Computed values

| Crystal | Space group | System | Functional | Cell volume per atom [Å3/atom] | experiment |
|---|---|---|---|---|---|
| monoclinic hafnia | P21/c | +1.5% (001) biaxial strain | GGA-PBEsol | 11.6 | unstrained HfO2 (P21/c): volume 11.53 Å³/atom (diffraction) |
| wurtzite AlSb | P63mc | -1.5% uniaxial strain along [0001] | r²SCAN | 29.3 | unstrained AlSb (F-43m): volume 28.86 Å³/atom (diffraction) |
| trigonal neodymium oxysulfide | P-3m1 | - | SevenNet-0 (machine-learned potential) | 18.8 | volume 18.31 Å³/atom (diffraction) |
| cubic LiIrAl2 | Fm-3m | - | rSCAN | 13.5 | volume 13.54 Å³/atom (diffraction) |
| CaFeOS | Cmcm | - | GGA-PBE | 16.2 | CaFeOS (P63mc): volume 17.29 Å³/atom (293 K, diffraction) |
| orthorhombic Co3Pd | Imm2 | uniaxially strained by -2% along [100] | SevenNet-0 (machine-learned potential) | 12.1 | - |
| monoclinic Bi4AsTe4I | C2/m | +3% (100) biaxial strain | PET-OMat-S+D3(BJ) (machine-learned potential) | 33.5 | - |
| cubic Na4BrCl3 | Pm-3m | +4.5% (001) biaxial strain | revPBE+D3(BJ) | 24.7 | - |
| cubic perovskite BaFeO3 | - | NM calculation | GGA-PBE | 11.9 | BaFeO3 (R3m): volume 13.08 Å³/atom (293 K, diffraction) |
| orthorhombic MgZnSiO4 | Imma | uniaxially strained by +1.2% along [001] | rigid-ion Morse (force field) | 9.6 | - |
| orthorhombic Ti2NiSi6 | Immm | - | GGA-PBEsol | 15.0 | - |
| orthorhombic Fe7Co | Cmmm | - | PET-OMat-S (machine-learned potential) | 11.4 | - |
| monoclinic PtPdSe2S2 | P21/c | +1.6% (001) biaxial strain | GGA-PBEsol | 21.5 | - |
| trigonal copper indium selenophosphate | P-31c | +0.75% (0001) biaxial strain | PBE+D3(BJ) | 23.0 | - |
| indium(III) nitride | - | +3% (0001) biaxial strain | vdW-DF-cx | 16.6 | unstrained InN (P63mc): volume 15.39 Å³/atom (diffraction) |
| monoclinic TiTa2W2Cr | C2/m | uniaxially strained by +2.4% along [100] | SevenNet-l3i5 (machine-learned potential) | 16.5 | - |
| sederholmite (nickel(II) selenide) | - | - | DFT-LDA | 14.3 | volume 15.51 Å³/atom (diffraction) |
| monoclinic barium dititanate | C2/m | +1.5% (001) biaxial strain | GGA-PBE | 13.2 | unstrained BaTi2O5 (C2/m): volume 12.68 Å³/atom (diffraction) |
| L10 AgAu | P4/mmm | - | PET-OMat-S (machine-learned potential) | 17.8 | - |
| orthorhombic Cu2NiSn | Cmcm | -1% (001) biaxial strain | GGA-PBEsol | 13.3 | unstrained Cu2NiSn (Fm-3m): volume 13.26 Å³/atom (diffraction) |
| tetragonal ZnSnS2 | P4mm | - | DFT-LDA | 21.0 | - |
| orthorhombic NiPdGe2 | Pmn21 | -1.5% (001) biaxial strain | SevenNet-l3i5 (machine-learned potential) | 15.0 | - |
| trigonal Sc2Ge2Te5 | P-3m1 | - | rev-vdW-DF2 | 28.5 | - |
| tetragonal Ca2HfZrO6 | P4/mmm | at p = 10 GPa | GGA-PBE | 13.2 | - |